Simulation summary

compound & symmetry & case & method & remark & result \\
\hline
BaSr2Sn3O9 & C2 & - & DFT-r2SCAN & - & formation enthalpy -2.5 eV atom⁻¹ \\
La2ZnPdO6 & R-3 & - & DFT-HSE06 & - & calculated lowest direct bandgap 3.17 eV; calculated band gap including spin-orbit coupling 3.18 eV; density ρ 7.37 g/cm3; formation energy with respect to competing phases 14 meV per atom \\
TaIr8As23(0 1 0) surface & Pm & - & DFT-r2SCAN & - & specific surface energy 1.1 J/m^2 \\
Sr3Al3Si2(0 0 1) surface & Cmcm & slab: large & BEEF-vdW, on RPBE's structures & - & adsorption energy ΔE_Cl calculated with the BEEF-vdW functional -2.71 eV \\
Hf3IrCu2 & P-3m1 & - & RPBE & - & CO adsorption energy using the revised PBE functional of Hammer, Hansen and Nørskov -1.80 eV; E_ads(C) from RPBE 0.90 eV; energy of adsorption of C minus that of CO using the Hammer–Hansen–Nørskov revised PBE (RPBE) functional 2.69 eV \\
LiAg3In & P21/m & - & RPBE & +2.92 eV and +3.03 eV on other faces & OOH adsorption energy using the revised PBE functional of Hammer, Hansen and Nørskov 3.26 eV \\
Rb2KFeF6(2 1 0) surface & Fm-3m & - & r2SCAN+U & - & specific surface energy 0.5 J/m^2 \\
Pd5Se & C2/m & - & DFT-r2SCAN & - & volume 15 Å³ per atom \\
Li4C3(2 0 -1) surface & C2/m & - & DFT-r2SCAN & - & specific surface energy 0.7 J/m^2 \\
AgZn7In16O32 & P-43m & - & r2SCANh & the magnetic order is undecided & maximum local moment m_max 0.45 μ_B; saturation magnetization 0.02 T \\
ilmenite-type TiSnO3 & R-3 & - & the RPA on parting layers (on PBEsol's orbitals, with r2SCAN+rVV10's spacing and relaxation) & - & exfoliation energy in the random phase approximation 12.6 meV/Å² \\
Mg16Ti7SiO32 & C2 & - & r2SCANh & - & magnetic moment per atom 0.0 μB per atom \\
Ba3Al2Ge3 & Pnma & - & DFT-r2SCAN & - & rigidity modulus 24 GPa; Young's modulus (Y) 59 GPa \\
Ti3Zn2O & P4132 & (310) surface & DFT-r2SCAN & - & specific surface energy 1.9 J/m^2 \\
Na2TeO4 (disodium tellurate) & Pbcn & - & DFT-r2SCAN & - & optical dielectric constant calculated with r2SCAN 2.95 \\
V2O5 & P-3m1 & - & r2SCAN+U & - & magnetic moment per atom 0.0 μB per atom \\
InIrO4 & Cmmm & - & DFT-r2SCAN & - & rigidity modulus 80 GPa; Young's modulus (Y) 214 GPa \\
TiCoB3 & Cmcm & (111) surface, no spin & DFT-r2SCAN & - & specific surface energy 3.0 J/m^2 \\
Ag8Cu8Hg7NiGe8S32 & C2 & - & DFT-r2SCAN & - & maximum local moment m_max 1.32 μ_B; saturation magnetization 0.00 T; energy by which FM order is favored over the best competing order -1 meV per magnetic atom \\
Fe2Ni5Ga & Fmmm & (110) surface & PET-MAD, on structures that it relaxed and DFT didn't & on (110), O next to Fe, H to Fe and Ni & dissociation barrier of adsorbed H2O (MLIP, on MLIP-relaxed structures) 0.72 eV; energy of the H2O dissociation transition state, optimised and evaluated with a machine-learned interatomic potential -0.14 eV \\
hexagonal zirconium monoxide(10-11) surface & - & - & RPBE & - & E_ads(H) from RPBE -0.75 eV \\
AgHg2GaS4(0 1 0) surface & Pmn21 & - & r2SCAN+rVV10 & - & specific surface energy 0.3 J/m^2 \\
Ta5Se2 & I4/mmm & - & r2SCAN+rVV10 & - & density ρ 13.42 g/cm3; formation energy with respect to competing phases 0 meV per atom; cohesive energy 7.19 eV atom⁻¹; electronic density of states at the Fermi level N(EF) 0.59 per eV per atom \\
Si4TeS & P21/m & non-spin-polarized & r2SCAN+rVV10 & - & density ρ 3.22 g/cm3; cohesive energy 4.18 eV atom⁻¹; electronic density of states at the Fermi level N(EF) 0.104 per eV per atom \\
Hf2Zr3N4 & P-3m1 & (10-13) surface & RPBE & - & E_ads(H) from RPBE -1.27 eV \\
CuAl & Pm-3m & (110) surface & DFT-r2SCAN & - & work function 4.4 eV \\
Tl2MoO4 (thallium(I) molybdate) & C2 & - & r2SCAN+rVV10 & - & formation enthalpy -1.7 eV atom⁻¹ \\
Ti2Ni3Be & P63/mmc & (11-20) surface & DFT-r2SCAN & - & specific surface energy 2.5 J/m^2 \\
orthorhombic perovskite gadolinium orthogallate & - & interstitial Ni atom (Ni_i) & DFT-r2SCAN & - & ΔV on adding one Ni atom 19.8 Å3; change in the cell's net magnetic moment due to a single nickel interstitial 0.00 μ_B \\
Mg2CdZnSe4 & I-42m & - & a hybrid's calculation of manganese's light (HSE06 ΔSCF on r2SCAN+U's structure, scaled to measurement) & - & luminescence energy of divalent manganese 2.205 eV \\
Zn16Hf7NbO32 & C2/m & - & DFT-r2SCAN & - & bulk modulus B 106 GPa \\
Sc2SiTe & I41/amd & - & r2SCAN+rVV10 & - & density ρ 4.44 g/cm3; formation energy with respect to competing phases 104 meV per atom; cohesive energy 4.97 eV atom⁻¹; electronic density of states at the Fermi level N(EF) 0.16 per eV per atom \\